Simulation summary

When Mo2Re2S5TeSe2 in Pm (+1.5% uniaxial strain along [100]) is calculated with r2SCAN+D3(BJ), the mean atomic volume is 19.5 Å³/atom.
We ran GGA-PBEsol on HfNb3Pt4Si4 in Pm, no. 6 and found that its mean atomic volume is 15.2 Å³/atom.
We ran HSE on Ca4Mg2As2BiSb in Cm, no. 8 (uniaxially strained by +0.5% along [001]) and found that its theoretical bandgap is 1.56 eV.
We ran HSE06+D3(BJ) on C21H12OSe2 in P2/c, no. 13 (remark: doubtful: the cells may differ in a second way, such as a distortion that only some of them made, so their differences needn't come from the stated change) and found that its theoretical bandgap is 1.67 eV.
When ZrPd5In in P4/mmm, no. 123 is calculated with HSE, the softest optical mode frequency at q = 0 (negative if unstable) is 102.1 cm^-1.
When γ-Si3N4 in Fd-3m (+1.6% uniaxial strain along [110]) is calculated with GFN1-xTB (tight binding), the mean atomic volume is 9.1 Å³/atom. In experiments on unstrained Si3N4 (P63/m), the volume is 10.39 Å³/atom (200 K, diffraction).
We ran PET-MAD-S 1.6 (machine-learned potential) on Sr5PbS6 in P-31m, no. 162 and found that its Hill shear modulus is 30.87 GPa, its modulus of elasticity (Hill average) is 77.15 GPa, its stiffness matrix element C11 is 85.91 GPa, its stiffness matrix element C12 is 35.68 GPa, its stiffness matrix element C13 is 26.74 GPa and its stiffness matrix element C33 is 113.6 GPa.
We ran optPBE-vdW on TiZn2Al5 in C2/m and found that its DOS near EF (about ±0.2 eV) is 0.333 states/eV per atom.